First-principles data

At the DFT-PBEsol level, Al3Ir in P6_3/mmc shows a mean atomic volume of 15.3 Å3/atom. Measurements on unstrained SrSe (Fm-3m) find a volume of 30.23 Å³/atom (diffraction). According to optB86b-vdW, rock-salt SrSe (+0.75% uniaxial strain along [001]) has a mean atomic volume of 30.5 Å3/atom.